Simulation summary

Compound; Symmetry; System; Method; Remark; Result; observed
VNb2CN2; P3m1; -; PET-OMAD-S (machine-learned potential); -; lowest zone-center optical phonon frequency (negative if imaginary) 103.4 cm⁻¹; -
MgSiAs2; Pna21; on the lattice of MgSiP2; PBEsol; -; static dielectric constant 11.9; -
tetragonal CaNi2P2; I4/mmm; +2.4% uniaxial strain along [001]; MACE-MPA-0 (machine-learned potential); -; average volume per atom 14.5 Å³/atom; -
tetragonal ScSbGa4Al2N8; I-4m2; -; PET-OMAD-S (machine-learned potential); without LO-TO splitting; top zone-centre optical mode 661 cm⁻¹; -
Nb2TiPdSi4; Pm; -; MS2; -; calculated electronic band gap 0.00 eV; -
hexagonal Nb4P2O; P-6m2; at 4 GPa; PBEsol; -; ΔV/V -1.902 %; -
tetragonal ZrVO4; P-4m2; -; vdW-DF-cx; -; calculated electronic band gap 0.00 eV; -
rhombohedral Cd2LaSbO6; R-3; -; MACE-MPA-0 (machine-learned potential); without LO-TO splitting; top zone-centre optical mode 650 cm⁻¹; -
tetragonal ordered Mo0.5W0.5O3; P4/mmm; -; LDA; -; E_f -2.44 eV per atom; -
trigonal Cd4Zn2S5Te; P3m1; at 2 GPa; PBE; -; "lattice constant a 4.116 angstrom; lattice constant c 20.19 angstrom; volumetric mass density 4.867 g/cm^3; mean NN distance 2.460 angstrom; shortest Zn nearest-neighbour distance 2.315 angstrom; longest center-to-vertex distance in the Zn coordination polyhedron 2.585 angstrom"; -
monoclinic PtIr3; P2/m; -; PBE; -; average volume per atom 15.2 Å³/atom; -
fluorite-type niobium dihydride; -; -; PW91; -; "N(E) within ~0.2 eV of EF 0.339 states/eV per atom; mean Fermi velocity ⟨vF⟩ 5.295 10⁵ m/s; Voigt–Reuss–Hill shear modulus 75.86 GPa; aggregate Young's modulus Y (VRH) 199.1 GPa; elastic stiffness c11 267.5 GPa; elastic stiffness c12 131.1 GPa"; -
cubic AgIn2; Fm-3m; -; LAK; -; E_f -0.02 eV per atom; -
B2 TiOs; Pm-3m; -; PBEsol; -; "N(E) within ~0.2 eV of EF 0.193 states/eV per atom; mean Fermi velocity ⟨vF⟩ 7.755 10⁵ m/s"; -
TaHf4C2N3; R-3m; +1.6% biaxial strain in the (0001) plane; PBEsol; -; "lattice constant a 3.239 angstrom; lattice constant c 38.46 angstrom; volumetric mass density 13.70 g/cm^3; mean NN distance 2.256 angstrom; shortest N nearest-neighbour distance 2.253 angstrom; longest center-to-vertex distance in the N coordination polyhedron 2.310 angstrom"; -
LiAlH4; I41/a; +2% uniaxial strain along [001]; PBE; -; calculated Eg^dir 3.999 eV; -
orthorhombic ordered Ge0.5Si0.5O2; Cmmm; +3% uniaxial strain along [010], other dimensions held; r²SCAN; doubtful: it includes the strain energy of another functional's geometry; energy relative to the unstrained structure 14.53 meV per atom; -
orthorhombic InAl11; Amm2; -; PET-OMat-S (machine-learned potential); without LO-TO splitting; top zone-centre optical mode 296 cm⁻¹; -
rhombohedral ordered Ga1.5Al0.5O3; R3; -; GW (G₀W₀@PBE); -; calculated electronic band gap 5.36 eV; Ga1.5Al0.5O3 (alloy, monoclinic beta, C2/m): band gap = 5.15 eV (film, XPS energy loss onset)
2H-copper aluminum oxide; -; -; PET-MAD-S 1.6 (machine-learned potential); -; average volume per atom 9.9 Å³/atom; volume = 9.99 Å³/atom (diffraction)
monoclinic Ta3Mo4; C2/m; -; PBE; -; average volume per atom 16.7 Å³/atom; -
orthorhombic Ga2B3N4P; Imm2; -; PET-OMat-S+D3(BJ) (machine-learned potential); -; E_f -0.50 eV per atom; -
PdNiSi; P3m1; -; MACE-MPA-0 (machine-learned potential); -; "Voigt–Reuss–Hill shear modulus 40.20 GPa; aggregate Young's modulus Y (VRH) 110.1 GPa; elastic stiffness c11 243.8 GPa; elastic stiffness c12 161.3 GPa; elastic stiffness c13 119.0 GPa; elastic stiffness c33 126.0 GPa"; -
trigonal Mn2Sb2Te5; P-3m1; -; LDA; -; "N(E) within ~0.2 eV of EF 0.162 states/eV per atom; spin polarization around the Fermi energy 22.14 %; largest local magnetic moment (spin contribution) 4.624 μB"; -